Compound	Symmetry	Case	Functional	Result	measured
pyrochlore yttrium iridate	-	double counting: following, kelvin: 600	r2SCAN+DMFT at 600 K, paramagnetic	paramagnetic DMFT band gap 0.0 eV	Y2Ir2O7 (Fd-3m): band gap = 0.4 eV (optical conductivity at low temperature)
La3Ni4Ge4	Immm	-	DFT (PBEsol)	phonon-limited electrical resistivity at 300 K in the lowest-resistivity direction 73.13 μΩ-cm; resistivity anisotropy ρ_max/ρ_min 1.40; resistivity due to phonon scattering at 77 K, calculated with Ziman's formula 16.69 μΩ-cm; temperature coefficient of resistivity (TCR) due to electron-phonon scattering at 300 K 0.348 % per K; Drude transport lifetime τ_tr at T = 300 K 5.7 fs; PBEsol plasma energy 3.20 eV	-